DFT results

According to DFT (PBE), Sn replacing Ga (14-fold site) in Ga₄Li₂PtRh in R3̄m, no. 166 (under +2% of biaxial strain in the (0001) plane ({111} on the underlying cubic axes), 1 in 16) has a density of states within about 0.4 eV of the Fermi level of 0.316 states/eV per atom.
According to PBE+D4, a sheet of tolbachite (cupric chloride) (2 layers) has an ionization energy of 6.99 eV.
According to PBE+D3(BJ), a sheet of PtS₂Se₂Sn in P2/m, no. 10 (1 layer) has a hole mass (harmonic mean over directions) of 0.519 m_e.
According to DFT (PBEsol), fluorite cadmium(II) fluoride has a volume of 13.1 Å³/atom. In the lab, CdF2 (Fm-3m) shows a volume of 13.03 Å³/atom (diffraction).
At the DFT (PBE) level, the (010) surface of Nb2TiC3 in Immm (8.9 Å film) shows a work function of 3.71 eV.
At the SevenNet-l3i5 (machine-learned potential) level, Ge₂N₈SiSn₃ in C2, no. 5 shows a volume of 13.2 Å³/atom.
According to r²SCAN+rVV10, N substituting for S in Li5CuO2S in P4/mmm (1 in 4) has a theoretical widest gap near the Fermi level of 1.950 eV and a theoretical gap between filled and empty levels of 0.000 eV.
At the vdW-DF-cx level, Sb replacing Ge in GeO₈SiSn₂ in Cmmm, no. 65 (1 in 4) (remark: doubtful: it includes the strain energy of another functional's geometry) shows a substitution energy of 1.66 eV.
According to DFT (PBEsol), As₂Ga₃In₃P₄ in Cm, no. 8 has a mean distance from As to its 4 nearest neighbours of 2.535 Å and a mean distance from P to its 4 nearest neighbours of 2.460 Å.
According to SevenNet-l3i5+D3(BJ) (machine-learned potential), M'-yttrium tantalate in P2/c, no. 13 has an energy of formation of -3.31 eV/atom. Measurements on YTaO4 (P2/c) find a formation enthalpy of -2067 kJ/mol, or -3.571 eV/atom (M' monoclinic, powder, 298 K, oxide melt solution calorimetry with literature oxide enthalpies).
According to SevenNet-l3i5 (machine-learned potential), Ba3HfTi2O9 in P-3m1 has a shear modulus (Hill average) of 96.04 GPa, a Young's modulus (Hill average) of 239.8 GPa, an elastic constant C11 of 290.1 GPa, an elastic constant C12 of 96.17 GPa, an elastic constant C13 of 91.17 GPa and an elastic constant C33 of 292.5 GPa.
At the DFT (PBE) level, a neutral As vacancy (next to 1 Al and 3 In) in AlAs₄In₃ in Pmm2, no. 25 (32-atom cell) shows a mean outward shift of the defect site's first shell of neighbours of -0.205 Å and a largest shift of a host atom of 0.497 Å.
According to MACE-MPA-0 (machine-learned potential), Al₅Cu₂ in P1̄, no. 2 (remark: doubtful) has an energy of formation of -0.07 eV/atom.
At the HSE06@PBE level, a sheet of SnSSe in P3m1 (3 layers) (remark: doubtful) shows an ionization energy of 6.36 eV.
At the RPBE level, AlCo₈Nb₃ in C2/m, no. 12 shows a density of states within about 0.4 eV of the Fermi level of 0.753 states/eV per atom.
According to WC, the C₃Hf₂Zr (101̄0) surface in P3̄m1, no. 164 (8.6 Å film) has a density of states within about 0.2 eV of the Fermi level of 0.637 states/eV per atom.
According to DFT (LDA), GaInSSe in P6̄m2, no. 187 has a theoretical widest gap near the Fermi level of 0.544 eV and a theoretical gap between filled and empty levels of 0.544 eV.
According to HSE06@PBE, a sheet of Mo2S3Te in Cm (2 layers) has an electron affinity of 3.67 eV.
At the r²SCAN+rVV10 level, the AlGaIn₃P₅ (010) surface in Cm, no. 8 (8.1 Å film) shows an electron affinity of 4.04 eV.
According to DFT (LDA), F₁₀MgV₂Zn in C2, no. 5 has a net moment of 0.29 μB/atom.
At the hybrid DFT (HSE06) level, Al replacing Si in chalcopyrite magnesium silicon nitride (12.5% Al) (remark: doubtful) shows a net spin moment of the cell of 1 μB.
According to optB86b-vdW, AlIn₂N₆Sc₃ in Cm, no. 8 (remark: doubtful: it includes the strain energy of another functional's geometry) has an energy of formation of -1.19 eV/atom.
At the DFT (PBEsol) level, the B₂CoNi (001) surface in P2₁/m, no. 11 (10.7 Å film) shows a density of states within about 0.2 eV of the Fermi level of 0.503 states/eV per atom.
At the DFT (PBE) level, a (11-20) film of metallic rhodium (Rh) (about 8 Å thick, with Mo for the outermost Rh) shows a density of states within about 0.2 eV of the Fermi level of 1.758 states/eV per atom.
At the DFT (PBE) level, Al₂As₄In₃P in R3m, no. 160 shows a lattice constant a of 4.207 Å, a lattice constant c of 51.78 Å, a density of 4.576 g/cm³, a mean distance to the nearest neighbour of 2.552 Å and a shortest distance between two atoms of 2.472 Å.
According to DFT (PBE), a neutral Sn vacancy in CSi₂Sn in R3m, no. 160 (28-atom cell) has a net spin moment of the cell of 2 μB and a largest spin moment on one atom of 0.243 μB.
According to DFT (PBEsol), a (010) slab of strontium sulfite (SrSO₃) in P2₁/m, no. 11 (15.7 Å film) has a mean distance to the nearest neighbour of 1.740 Å, a distance between the film's outermost nuclei of 15.33 Å and a shortest distance between two atoms of 1.515 Å.
According to DFT (PBE), GeSc2SeTe3 in Imm2 has a volume of 28.1 Å³/atom.
According to r²SCAN+rVV10, neutral antisite Zn on the Hg sublattice in HgMg₂O₄Zn in Amm2, no. 38 (32-atom cell, from the pure elements) (remark: doubtful: it includes the strain energy of another functional's geometry) has a defect formation energy of -2.82 eV.
At the PET-OMat-S+D3(BJ) (machine-learned potential) level, Cd₄HgSe₄Te in Cm, no. 8 shows a shear modulus (Hill average) of 13.12 GPa, a Young's modulus (Hill average) of 36.00 GPa, a highest zone-centre vibration of the computed cell of 190.6 cm⁻¹, an energy of mixing from Cd4HgTe5 and Cd4HgSe5 in the Imm2 structure of 9.550 meV/atom, a Poisson's ratio (Hill average) of 0.372 and a longitudinal speed of sound in a polycrystal of 3.260 km/s.
According to RPBE, Zn replacing Ni in fluorite-type nickel disilicide (6.25% Zn) (remark: doubtful) has a density of states within about 0.4 eV of the Fermi level of 0.348 states/eV per atom.
According to HSE06@PBE, the BaF₄Sr (112̄0) surface in R3̄m, no. 166 (6.4 Å film) has an electron affinity of 0.79 eV.